Simulation summary

DFT (PBEsol) run on CeHf in R-3m finished: E_form = 0.2 eV atom⁻¹
HSE06@PBE run on ZnCdSe2 in P3m1 finished: calculated bandgap energy = 1.4 eV; vs experiment: ZnCdSe2 (alloy, F-43m): band gap = 2.1 eV (experimental value quoted from Adachi's 2009 compilation)
r2SCAN meta-GGA run on C15 HfFe2 in Fd-3m, on the lattice of LuFe2 finished: DOS within ~0.2 eV of EF = 0.479 states/eV per atom, spin polarization ratio near the Fermi energy = -3.69 %, largest local magnetic moment (spin contribution) = 2.375 Bohr magnetons
DFT (PBEsol) run on MoGeC2 in P3m1, +1.5% uniaxial strain along [0001] finished: volume per atom = 12 A^3/atom